Computed values

| compound | space group | theory | result | experiment |
|---|---|---|---|---|
| CeNaP₂Se₆ | P2₁/c | PBEsol | m_spin(Ce) 0.96 μB | - |
| NiCeC₂ | Amm2 | HSE06 | m_spin(Ce) 1.00 μB | ordered moment 0.25 μB (orthorhombic NiCeC2 type, for Ce, neutron diffraction) |
| CeIn3 | Pm-3m | HSEsol | m_spin(Ce) 1.00 μB | ordered moment 0.65 μB (AuCu3 type, for Ce) |
| rock-salt CeN | - | r2SCAN | m_spin(Ce) 0.59 μB | - |
| Co₃CeB₂ | P6/mmm | r2SCAN0 | m_spin(Ce) 1.07 μB; m_spin(Co) 1.70 μB | - |
| A-type Ce₂O₃ | - | rVV10 | m_spin(Ce) 0.82 μB | - |
| C15 Pt₂Ce | - | PBEsol | m_spin(Ce) 0.58 μB | - |
| In₅RhCe | P4/mmm | r2SCAN+D3 | m_spin(Ce) 0.95 μB | ordered moment 0.8 μB (tetragonal, for Ce) |
| CeB₆ | Pm-3m | PBE+D3 | m_spin(Ce) 0.65 μB | ordered moment 0.7 μB (CaB6 type, for Ce, 1.3 K) |
| Al₃Ni₂Ce | P6/mmm | PBEsol | m_spin(Ce) 0.00 μB | - |
| CeMoO4Cl | Pc | SCAN | m_spin(Ce) 0.90 μB; m_spin(Mo) 0.03 μB | - |
| CeTl₂P₂S₇ | P2₁/c | HSEsol | m_spin(Ce) 0.98 μB | - |